Calculated properties

| Formula | Symmetry | Case | experiment | Method | Remark | Result |
|---|---|---|---|---|---|---|
| CBr3F (tribromofluoromethane) | Pnma, #62 | at 3 GPa | - | r2SCAN+D3(BJ) | doubtful | electron effective mass 2.88 m₀ |
| intermetallic ZrRuFePb | F-43m, #216 | - | - | optPBE-vdW | - | B0 163 GPa |
| Fr2CuCl5 | P4/mmm | -1.5% biaxial strain in the (001) plane | - | r2SCAN meta-GGA | doubtful: the k-mesh, or the interpolation on it, may be too coarse | largest atomic spin magnetic moment 0.490 Bohr magnetons |
| Al4In2N5Sb | P3m1, #156 | - | - | r2SCAN meta-GGA | - | volume per atom 15 A^3/atom |
| MnGaSi | Pnma | - | - | DFT (PBEsol) | doubtful: the gap is so narrow that the bands may be inverted | harmonic mean of the directional hole effective masses 1.105 m₀ |
| MnAl (manganese aluminum) | Pm-3m, #221 | - | MnAl (τ, P4/mmm): ordered moment 1.94 μB (for Mn) | HSE06 hybrid DFT | - | density of states within about 0.2 eV of the Fermi energy 0.259 states/eV per atom; spin polarization around the Fermi energy -49.81 %; largest atomic spin magnetic moment 3.834 Bohr magnetons |
| YSc2Pd3 | P4/mmm | at 2.5 GPa | - | rev-vdW-DF2 | - | density of states within about 0.2 eV of the Fermi energy 0.684 states/eV per atom |
| SrMg6Al2 | P4/mmm | +1.5% biaxial strain in the (001) plane | - | r2SCAN meta-GGA | doubtful | lattice strain perpendicular to the (001) planes -2.422 % |
| AgGa5SeS7 | R3m, #160 | - | - | PET-OMat-S (machine-learned potential) | - | volume per atom 20 A^3/atom |
| ZrTi2SiGe5 | C2, #5 | - | - | optB88-vdW | doubtful: it includes the strain energy of another functional's geometry | formation enthalpy -0.4 eV per atom |
| h-ditungsten trinitride | - | at 3 GPa | - | rVV10 | - | volume per atom 11 A^3/atom |
| TaWN2 (tantalum tungsten nitride) | P-6m2, #187 | -3.6% biaxial strain in the (0001) plane | - | PET-OMat-S (machine-learned potential) | - | lowest q = 0 optical phonon frequency ν_opt (minus sign if imaginary) 121.5 cm⁻¹ |
| V6Ga2C (vanadium gallium carbide) | P4/mmm, #123 | - | - | rSCAN | doubtful: it includes the strain energy of another functional's geometry | formation enthalpy -0.4 eV per atom |
| FeB (iron monoboride) | P-6m2, #187 | - | FeB (Pnma): volume 8.23 Å³/atom (300 K, diffraction) | SCAN | - | volume per atom 8 A^3/atom |
| MoSe2 (molybdenum diselenide) | C2/m, #12 | - | - | DFT-LDA | - | Hill-averaged shear modulus GH 33.73 GPa; Young's modulus (Voigt–Reuss–Hill average) 84.21 GPa; ν_VRH 0.248 |
| intermetallic MoCo4Al5 | P4/mmm, #123 | - | - | MACE-MPA-0 (machine-learned potential) | - | Hill-averaged shear modulus GH 88.40 GPa; Young's modulus (Voigt–Reuss–Hill average) 226.7 GPa; C11 282.3 GPa; C12 131.3 GPa; C13 137.0 GPa; C33 203.3 GPa |
| Co4IrPtNi2Al8 | Fmm2 | - | - | MACE-MPA-0 (machine-learned potential) | - | lowest q = 0 optical phonon frequency ν_opt (minus sign if imaginary) 73.55 cm⁻¹ |
| Zr2PtCo3Si4 (zirconium platinum cobalt silicide) | P-4m2, #115 | - | - | AM05 | - | volume per atom 14 A^3/atom |
| AgTe2O5 | C2/c, #15 | - | - | r2SCAN+D3(BJ) | - | Te-site bond length averaged over the 3 nearest neighbours 1.908 angstrom |
| intermetallic Pd3Au2Al | Cmmm, #65 | -3% biaxial strain in the (001) plane | - | r2SCAN meta-GGA | - | volume per atom 15 A^3/atom |
| CaKSbBr2Cl4 | C2, #5 | - | - | DFT (PBEsol) | - | ΘD (elastic) 137.4 K |
| ScBN2 | P3m1, #156 | - | - | DFT (PBEsol) | - | harmonic mean of the directional hole effective masses 0.961 m₀ |
| ZrCuF6 (zirconium copper fluoride) | Fm-3m, #225 | on the lattice of ZrAuF6 | - | LAK | - | magnetization M 0.1 μB per atom |
| HfY2N2S2 | I4/mmm, #139 | on the lattice of La2HfN2S2 | - | DFT (PBEsol) | - | mean nearest-neighbour (NN) spacing 2.410 angstrom; Y-site bond length averaged over the 14 nearest neighbours 3.081 angstrom |
| BaCaCu8Sb4 (barium calcium copper antimonide) | C2/m, #12 | - | - | r2SCAN meta-GGA | - | formation enthalpy -0.3 eV per atom |
| intermetallic LaSrZn2Sn2 | P-3m1, #164 | - | - | r2SCAN meta-GGA | - | crystal density 6.006 g/cc; mean nearest-neighbour (NN) spacing 2.897 angstrom; lattice parameter a 4.558 angstrom; c 9.140 angstrom; La-site bond length averaged over the 12 nearest neighbours 3.373 angstrom |
| intermetallic Co6PdCu | Pmm2, #25 | - | - | DFT (PBEsol) | - | density of states within about 0.2 eV of the Fermi energy 0.967 states/eV per atom; spin polarization around the Fermi energy -68.11 %; largest atomic spin magnetic moment 1.648 Bohr magnetons |
| BiO2 | C2/c | +3% biaxial strain in the (100) plane | - | DFT (PBEsol) | - | electron effective mass 0.85 m₀ |
| Bi4Se3Te3 | R3m | +0.8% uniaxial strain along [11-20] | - | r2SCAN+D3(BJ) | - | volume per atom 32 A^3/atom |
| NbO (niobium monoxide) | Pm-3m, #221 | +0.75% uniaxial strain along [111] | unstrained NbO (Pm-3m): volume 12.44 Å³/atom (diffraction) | DFT (PBEsol) | - | volume per atom 12 A^3/atom |
| HfSi4C5 | R3m | - | - | GFN1-xTB (tight binding) | doubtful | electron effective mass 3.08 m₀ |
| Ga4CdP4S | R3m, #160 | - | - | DFT (PBEsol) | - | volume per atom 21 A^3/atom |